Calculated properties

monoclinic Ca3Fe2Si4O14 in C2/c by r2SCAN+U → volume 11.8 Å³/atom
orthorhombic Sr2HfO3 in Immm by r²SCAN → bulk modulus 98 GPa
alpha-beryllium sulfate by r2SCAN+rVV10 → formation energy -2.02 eV/atom; vs expt.: formation enthalpy -288.05 kcal/mol, or -2.0818 eV/atom (α, 298 K)
L21 Rh2MnGe by r2SCAN+rVV10 → calculated band gap 0.00 eV
orthorhombic Li2Ni2(SO4)3 in Pbcn by r2SCAN+U → lead of the best altermagnetic order over the best other 0.4 meV per magnetic atom, mean altermagnetic splitting 0.006 eV, largest altermagnetic splitting 0.05 eV
CsK6NaGe6Si2 in Pa-3 by HSEsol → calculated least direct gap 2.18 eV, density 2.84 g/cm³
tetragonal Zn3MoO6 in P-421m by r²SCAN → density 5.64 g/cm³, energy above competing phases 56 meV/atom, cohesive energy 4.50 eV/atom
orthorhombic CoAl2Si in P212121 by r²SCAN → density 4.36 g/cm³, energy above competing phases 71 meV/atom, cohesive energy 4.43 eV/atom, states at Fermi level 0.30 per eV per atom
tetragonal Sr4PbTe5 in I4/m by r2SCAN+rVV10 → shear modulus 23 GPa, Young's modulus 57 GPa
ZrTe in I41md by r²SCAN → density 7.47 g/cm³, energy above competing phases 13 meV/atom, cohesive energy 5.01 eV/atom, states at Fermi level 0.06 per eV per atom
tetragonal MnFeN2 in I-42d by r²SCAN → bulk modulus 165 GPa
monoclinic GaAl4N5 in P21 by r²SCAN → density 3.88 g/cm³, energy above competing phases 2 meV/atom, cohesive energy 5.55 eV/atom
monoclinic SrGdMnCrO6 in P21 by r2SCAN+U → density 6.70 g/cm³, energy above competing phases 12 meV/atom
rhombohedral Ni3Pb2S2 in R-3m by r²SCAN → volume 17.8 Å³/atom; vs expt.: volume 17.51 Å³/atom (diffraction)
Rb2LiSc3S6 in R-3m by HSE06 → calculated least direct gap 3.55 eV
hexagonal NbMoMn3P5 in P63mc by r2SCAN+rVV10 → net magnetic moment 0.00 μB/atom
IrCdIn in Pmmm by r2SCAN+rVV10 → bulk modulus 125 GPa
tetragonal V4PtGa3 in P-4m2 by PBEsol → density 9.22 g/cm³, energy above competing phases 37 meV/atom, states at Fermi level 1.00 per eV per atom
triclinic Sc2O2(SeO3) in P-1, without spin polarization by r2SCAN+rVV10 → shear modulus 38.8 GPa, Young's modulus 92.7 GPa
In7Ge3 in P21/m by r²SCAN → density 6.63 g/cm³, cohesive energy 2.82 eV/atom, states at Fermi level 0.33 per eV per atom
monoclinic ScTi9Te12 in C2/m by PBEsol (remark: the magnetic order is undecided) → largest atomic moment 0.73 μB, magnetisation 0.00 T, size of the spin polarisation at Fermi level 0.00 %, lead of parallel spins over the best other order -2 meV per magnetic atom
orthorhombic HfGe3 in Cmcm by r²SCAN → volume 18.9 Å³/atom
MgSn18S41 in P1 by r2SCAN+rVV10 → volume 24.8 Å³/atom
tetragonal CuZnMnGaO4 in I-4 by r2SCAN+U → formation energy -1.66 eV/atom